Simulation summary

| Compound | Space group | System | Functional | Remark | Result | observed |
|---|---|---|---|---|---|---|
| Cs2UBr6 | Fm-3m | - | HSE06 | doubtful | calculated band gap 0.00 eV | - |
| BaLuTe2H | P4/mmm | on the lattice of BaLuTe2F | PBEsol | - | bulk modulus 40 GPa | - |
| In2GaP2As | I4mm | - | MACE-MPA-0 (machine-learned potential) | without LO-TO splitting | highest zone-center phonon 229 cm⁻¹ | - |
| Mg2Hg3Te5 | I-4m2 | - | HSE06 | - | calculated smallest direct gap 1.115 eV | - |
| Sr3VN3 | Cmcm | - | r²SCAN | - | volume 18.8 Å³ per atom | - |
| PtSi2 | Pnnm | - | PBEsol | - | bulk modulus 166 GPa | - |
| Ba4BiTe2I | I4/mmm | - | PBEsol | - | volume 43.1 Å³ per atom | - |
| Pt7Pd | Fm-3m | at 6 GPa | r²SCAN | - | density of states within about 0.2 eV of the Fermi level 1.764 states/eV per atom | - |
| Ni2Pt7 | Fmmm | - | PBEsol | without LO-TO splitting | highest zone-center phonon 216 cm⁻¹ | - |
| Nb2Se3 | P21/m | +3% shear strain between [001] and [010] | r²SCAN | - | mean distance to the nearest neighbour 2.573 Å; shortest distance from Se to its first shell of neighbours 2.516 Å; longest distance from Se to its first shell of neighbours 3.032 Å | - |
| α-Sn | Fd-3m | +4.5% shear strain between [001] and [110] | PBEsol | - | density of states within about 0.2 eV of the Fermi level 0.083 states/eV per atom; energy relative to the unstrained cell 5.092 meV/atom; shear stress 1.121 GPa | - |
| MgZnTe2 | Pm | - | PBEsol | - | electron effective mass 0.13 electron masses | - |
| WMo2Ni2 | I4mm | -0.8% uniaxial strain along [001] | EAM (force field) | doubtful: it relaxed to a cell whose proportions differ from the given one's by over 8% | volume 14.2 Å³ per atom | - |
| EuCa6 | R-3 | -1.2% biaxial strain in the (0001) plane | PBEsol | - | spin polarisation near the Fermi level 8.39 %; largest spin moment on one atom 7.104 μB; energy relative to the unstrained cell 1.455 meV/atom; mean in-plane stress, positive in tension -0.558 GPa | - |
| CsK4LiBi2 | P3m1 | - | r²SCAN | - | volume 44.2 Å³ per atom | - |
| Zr2Au2C | R-3m | - | vdW-DF-cx | - | volume 17.1 Å³ per atom | - |
| Pd6Te5S | R32 | - | MS1 | - | formation energy -0.37 eV per atom | - |
| BeHg3S4 | P-43m | at 0.5 GPa | rMGGAC | - | electron effective mass 0.17 electron masses | - |
| Mg2CdAs2O8 | P-1 | - | HSE06 | - | calculated band gap 4.49 eV | - |
| ZrCu2Ni2In | P-4m2 | - | PBEsol | doubtful: the average over energy may be far from the value at the Fermi level itself, and can even change the other way | density of states within about 0.4 eV of the Fermi level 0.629 states/eV per atom | - |
| Nb2CrB6 | P6/mmm | on the lattice of V2CrB6 | PBEsol | - | magnetic moment 0.11 μB per atom | - |
| Nb2O5 | P-1 | - | DD-RSH-CAM | - | calculated band gap 5.21 eV | Nb2O5 (amorphous): band gap 3.4 eV |
| C14H14N4O6 | P-1 | at 1 GPa | PET-OMat-S+D3(BJ) (machine-learned potential) | - | volume 8.4 Å³ per atom | C14H14N4O6 (P-1) at ambient pressure: volume 9.09 Å³/atom (100 K, diffraction) |
| SnMgSSe | - | sheet, +0.75% biaxial strain in its plane | HSE06 | doubtful | electron affinity 4.07 eV | - |
| NaAl2S3I | Cm | - | HSE06 | - | density 2.656 g/cm³; mean distance to the nearest neighbour 2.362 Å; lattice constant a 12.56 Å; lattice constant b 3.749 Å; lattice constant c 8.012 Å; β of the conventional cell 95.99 ° | - |
| Y4CuO7 | C2/m | - | PBEsol | - | volume 12.6 Å³ per atom | - |
| TiPd2Co | P4/mmm | on the lattice of HfPd2Co | MS2 | doubtful | density of states within about 0.2 eV of the Fermi level 0.407 states/eV per atom; mean Fermi velocity 2.856 10⁵ m/s; spin polarisation near the Fermi level -83.83 %; largest spin moment on one atom 1.587 μB | - |
| BaCa3O4 | Pm-3m | on the lattice of SrCa3O4 | DD-r²SCANH | - | calculated smallest direct gap 4.504 eV | - |
| BiTeS | C2/m | - | PBEsol | - | volume 29.7 Å³ per atom | - |
| BePbHgSe3 | Cm | - | TM | - | calculated band gap 1.18 eV | - |
| HfZrTi2Fe2Ru2 | P-4m2 | - | r²SCAN | - | bulk modulus 198 GPa | - |
| MnGa2Al6 | P-62m | +2% uniaxial strain along [0001] | HSE06 | doubtful | density of states within about 0.2 eV of the Fermi level 0.272 states/eV per atom | - |